DFT results

Heusler NbNi2Ga (space group Fm-3m), (110) surface, 4.2 Å film by MS1 → calculated band gap 0.00 eV [expt.: bulk NbNi2Ga (Fm-3m): band gap 0 eV (a metal, no gap)]
Ir1 O6 Sr3 (space group P2_1/c), neutral O monovacancy (site 3 of 3), 40-atom supercell, referenced to the pure elements by HSE06 (remark: not the ground state; doubtful: it includes the strain energy of another functional's geometry) → formation enthalpy 2.79 eV
TaNb2Si6 (space group C222) by r2SCAN+SOC → formation enthalpy -0.51 eV atom⁻¹
Al2 Ru1 (space group I4/mmm), Pb substitutional on Ru, substituted fraction x = 1/16 by r2SCAN+rVV10 → substitutional energy 5.87 eV
O4 Sn3 Zn1 (space group Amm2), Sb substitutional on Zn (site 1 of 2), substituted fraction x = 1/4 by HSE06+D3(BJ) → calculated largest gap near EF 0.723 eV, calculated energy gap between occupied and unoccupied states 0.000 eV
N4 Ti1 W3 (space group Imm2), (100) face, film 7.1 angstroms in thickness by HSE12s → E_vac − EF 4.73 eV
B6 Nb2 Y1, (10-10) surface slab, thickness ≈ 14 Å, indexed as {11-20} in the underlying hexagonal cell, Ta substituted for the outermost Nb by HSE06 → E_vac − EF 5.34 eV
Pb5 S2 Sn1 Te4 (space group Pm), neutral antisite S on the Te sublattice (site 1 of 4), 24-atom supercell, referenced to the pure elements by HSE06 (remark: doubtful: it includes the strain energy of another functional's geometry) → formation enthalpy -0.07 eV
Cu1 Pt8 (space group I4/mmm), neutral H interstitial defect, calculated in a cell of 27 atoms by SG4 → average DOS within approximately ±0.4 eV of the Fermi level 1.240 states/eV per atom
Ag1 Cu1 Sc4 (space group P4/mmm), (110) face, film 6.9 angstroms in thickness by PET-OMat-S (machine-learned potential) → surface formation energy 0.96 J/m^2
B1 ZnO, Fe substitutional on Zn, substituted fraction x = 1/16 by PBEsol (remark: doubtful: the run may have ended in a false, metastable or unconverged electronic or spin state) → substitutional energy 1.45 eV
Ag2 As1 S4 Tl1 (space group I222), (010) face, film 6.8 angstroms in thickness by HISS → ionisation energy 6.31 eV